Calculated properties

Within HSE, TiHfZn<sub>2</sub>N<sub>4</sub> [P2/m, no. 10] is found to have a theoretical density of 8.185 g/cm^3, a mean NN distance of 2.142 Å, an a of 5.306 Å, a lattice constant b of 3.117 Å, a lattice constant c of 5.394 Å and an angle between the a and c axes of the conventional cell of 110.1 °.
In<sub>4</sub>AuNiCa<sub>2</sub> [Amm2, no. 38] was studied in r²SCAN, where its theoretical density equals 7.319 g/cm^3, its mean NN distance equals 2.785 Å, its a equals 7.682 Å, its lattice constant b equals 4.418 Å, its lattice constant c equals 10.63 Å and its average distance d<sub>avg</sub> from Ni to the 9 nearest atoms equals 2.858 Å.
Within r²SCAN, ZrNbC [P3m1, no. 156] is found to have a theoretical density of 7.021 g/cm^3, a mean NN distance of 2.238 Å, an a of 3.214 Å, a lattice constant c of 5.185 Å and a mean Zr-site bond distance (CN = 3) of 2.308 Å.
Within r²SCAN, ZrCa<sub>6</sub>S<sub>8</sub> [Fm-3m, no. 225] is found to have a theoretical density of 2.701 g/cm^3, a mean NN distance of 2.722 Å, an a of 11.31 Å and a mean Zr-site bond distance (CN = 6) of 2.601 Å.
sodium niobate [P4mm, no. 99] was studied in r²SCAN, where its theoretical density equals 4.364 g/cm^3, its mean NN distance equals 2.028 Å, its a equals 3.916 Å, its lattice constant c equals 4.067 Å and its mean Na-site bond distance (CN = 12) equals 2.824 Å. In experiments on NaNbO3 (orthorhombic, Pbcm), the density is 4.55 g/cm³.
As<sub>4</sub>Te<sub>3</sub> [R-3m, no. 166] was studied in GGA-PBEsol, where its theoretical density equals 6.514 g/cm^3, its mean NN distance equals 2.776 Å, its a equals 3.989 Å, its lattice constant c equals 37.88 Å and its average distance from the As site to its first coordination shell equals 2.794 Å.
AlAgAu<sub>5</sub> [P4/mmm, no. 123] was studied in r²SCAN, where its theoretical density equals 14.86 g/cm^3, its mean NN distance equals 2.685 Å, its a equals 4.140 Å, its lattice constant c equals 7.299 Å and its mean Al-site bond distance (CN = 8) equals 2.588 Å.
Cd<sub>5</sub>S<sub>2</sub>Se<sub>2</sub>Te [I-4m2, no. 119] was studied in r²SCAN, where its theoretical density equals 5.300 g/cm^3, its mean NN distance equals 2.627 Å, its a equals 4.346 Å, its lattice constant c equals 30.25 Å and its mean Cd-site bond distance (CN = 4) equals 2.650 Å.
InGa2P2As [Cm] was studied in r²SCAN, where its theoretical density equals 4.751 g/cm^3, its mean NN distance equals 2.406 Å, its a equals 13.27 Å, its lattice constant b equals 4.003 Å, its lattice constant c equals 5.688 Å and its angle between the a and c axes of the conventional cell equals 115.2 °.
Li<sub>4</sub>OI<sub>2</sub> [I4/mmm, no. 139] was studied in r²SCAN, where its theoretical density equals 3.712 g/cm^3, its mean NN distance equals 2.211 Å, its a equals 4.082 Å, its lattice constant c equals 15.98 Å and its mean I-site bond distance (CN = 9) equals 3.093 Å.
Co<sub>2</sub>TaMg [P4/mmm, no. 123] was studied in r²SCAN, where its theoretical density equals 9.368 g/cm^3, its mean NN distance equals 2.607 Å, its a equals 3.039 Å, its lattice constant c equals 6.203 Å and its mean Co-site bond distance (CN = 14) equals 2.827 Å.
Al<sub>4</sub>Rh<sub>2</sub>Cu [Cmmm, no. 65] was studied in r²SCAN, where its theoretical density equals 6.184 g/cm^3, its mean NN distance equals 2.535 Å, its a equals 5.905 Å, its lattice constant b equals 8.277 Å, its lattice constant c equals 4.146 Å and its mean Cu-site bond distance (CN = 12) equals 2.672 Å.
Within r²SCAN, HgHfSe<sub>2</sub> [R-3m, no. 166] is found to have a theoretical density of 7.143 g/cm^3, a mean NN distance of 2.896 Å, an a of 3.741 Å, a lattice constant c of 30.91 Å and a mean Se-site bond distance (CN = 3) of 2.664 Å.
Within r²SCAN, CuKCs<sub>4</sub>O<sub>2</sub>Te [P4/mmm, no. 123] is found to have a theoretical density of 4.066 g/cm^3, a mean NN distance of 2.668 Å, an a of 6.030 Å, a lattice constant c of 8.918 Å and a mean Te-site bond distance (CN = 12) of 4.002 Å.
Within HSE, Tl2FBr [R-3m] is found to have a theoretical density of 7.204 g/cm^3, a mean NN distance of 2.990 Å, an a of 4.340 Å, a lattice constant c of 21.52 Å and a mean Tl-site bond distance (CN = 3) of 2.884 Å.
Within GGA-PBEsol, Pd<sub>2</sub>GeSi [P4mm, no. 99] is found to have a theoretical density of 8.865 g/cm^3, a mean NN distance of 2.495 Å, an a of 3.409 Å, a lattice constant c of 5.052 Å and a mean Pd-site bond distance (CN = 8) of 2.645 Å.
Within r²SCAN, Zn<sub>2</sub>Ba<sub>3</sub>Sb<sub>4</sub> [C2/m, no. 12] is found to have a theoretical density of 5.629 g/cm^3, a mean NN distance of 3.014 Å, an a of 17.93 Å, a lattice constant b of 4.778 Å, a lattice constant c of 7.719 Å and an angle between the a and c axes of the conventional cell of 113.3 °.
Within r²SCAN, AlGaSe<sub>3</sub> [R32, no. 155] is found to have a theoretical density of 5.272 g/cm^3, a mean NN distance of 2.528 Å, an a of 6.453 Å, a lattice constant c of 17.48 Å and a mean Se-site bond distance (CN = 4) of 2.583 Å.
Within r²SCAN, Ag<sub>2</sub>Sr<sub>2</sub>S<sub>2</sub>Se [C2/m, no. 12] is found to have a theoretical density of 4.988 g/cm^3, a mean NN distance of 2.673 Å, an a of 14.67 Å, a lattice constant b of 4.350 Å, a lattice constant c of 5.903 Å and an angle between the a and c axes of the conventional cell of 109.2 °.
Al<sub>7</sub>P<sub>5</sub>As<sub>2</sub> [R3m, no. 160] was studied in r²SCAN, where its theoretical density equals 2.762 g/cm^3, its mean NN distance equals 2.385 Å, its a equals 3.914 Å, its lattice constant c equals 67.11 Å and its mean Al-site bond distance (CN = 4) equals 2.397 Å.
Hg<sub>2</sub>Ca<sub>3</sub>P<sub>4</sub> [C2/m, no. 12] was studied in r²SCAN, where its theoretical density equals 5.354 g/cm^3, its mean NN distance equals 2.629 Å, its a equals 15.45 Å, its lattice constant b equals 4.260 Å, its lattice constant c equals 6.605 Å and its angle between the a and c axes of the conventional cell equals 113.0 °.
Within r²SCAN, Co<sub>3</sub>Mn [Pm-3m, no. 221] is found to have a theoretical density of 8.214 g/cm^3, a mean NN distance of 2.549 Å, an a of 3.605 Å and a mean Mn-site bond distance (CN = 12) of 2.549 Å.
calcium orthogermanate [Fddd, no. 70] was studied in r²SCAN, where its theoretical density equals 3.691 g/cm^3, its mean NN distance equals 1.917 Å, its a equals 6.308 Å, its lattice constant b equals 10.11 Å, its lattice constant c equals 12.24 Å and its mean Ca-site bond distance (CN = 6) equals 2.389 Å. In the lab, Ca2GeO4 (α) shows a density of 3.62 g/cm³.
Within r²SCAN, AlScBa<sub>2</sub>O<sub>5</sub> [Imma, no. 74] is found to have a theoretical density of 5.292 g/cm^3, a mean NN distance of 2.077 Å, an a of 5.830 Å, a lattice constant b of 15.16 Å, a lattice constant c of 6.057 Å and a mean Sc-site bond distance (CN = 6) of 2.156 Å.
Within r²SCAN, luzonite-type Ga<sub>3</sub>InN<sub>4</sub> (-1% uniaxial strain parallel to [110]) is found to have a theoretical density of 6.383 g/cm^3, a mean NN distance of 1.984 Å, a shortest Ga nearest-neighbour distance of 1.964 Å, a longest Ga bond length in the first coordination shell of 1.969 Å and a mean lateral strain ε<sub>lat</sub> of 0.266 %.
Zn<sub>2</sub>MgAsClI<sub>2</sub> [Pm, no. 6] was studied in r²SCAN, where its theoretical density equals 4.084 g/cm^3, its mean NN distance equals 2.483 Å, its a equals 6.983 Å, its lattice constant b equals 4.167 Å, its lattice constant c equals 7.256 Å and its angle between the a and c axes of the conventional cell equals 90.60 °.
BaSn2 [P-3m1] was studied in r²SCAN, where its theoretical density equals 5.773 g/cm^3, its mean NN distance equals 3.140 Å, its a equals 4.706 Å, its lattice constant c equals 5.620 Å and its mean Sn-site bond distance (CN = 3) equals 2.952 Å. As measured, it has a = 4.652, c = 5.546 Å (EuGe2-type hexagonal (hP3), earlier experiment).
Pt4Se3S5 [P3m1] was studied in r²SCAN+D3(BJ), where its theoretical density equals 8.372 g/cm^3, its mean NN distance equals 2.418 Å, its a equals 7.231 Å, its lattice constant c equals 5.158 Å and its mean Pt-site bond distance (CN = 6) equals 2.435 Å.
Within r²SCAN, NiCoCu<sub>10</sub> [I4/mmm, no. 139] is found to have a theoretical density of 9.178 g/cm^3, a mean NN distance of 2.506 Å, an a of 3.543 Å, a lattice constant c of 21.70 Å and a mean Cu-site bond distance (CN = 12) of 2.524 Å.
Within HSE, AgMoFr<sub>2</sub>Cl<sub>6</sub> [Fm-3m, no. 225] is found to have a theoretical density of 4.886 g/cm^3, a mean NN distance of 2.753 Å, an a of 10.54 Å and a mean Cl-site bond distance (CN = 2) of 2.636 Å.
Within r²SCAN+D3(BJ), Li<sub>2</sub>TeSeO<sub>6</sub>F<sub>2</sub> [Cm, no. 8] is found to have a theoretical density of 3.541 g/cm^3, a mean NN distance of 1.747 Å, an a of 9.322 Å, a lattice constant b of 7.731 Å, an angle between the a and c axes of the conventional cell of 93.19 ° and an average distance d<sub>avg</sub> from Se to the 4 nearest atoms of 1.639 Å.
Al<sub>5</sub>CuTi<sub>2</sub> [P4/mmm, no. 123] was studied in r²SCAN, where its theoretical density equals 3.967 g/cm^3, its mean NN distance equals 2.698 Å, its a equals 3.815 Å, its lattice constant c equals 8.458 Å and its mean Ti-site bond distance (CN = 12) equals 2.798 Å.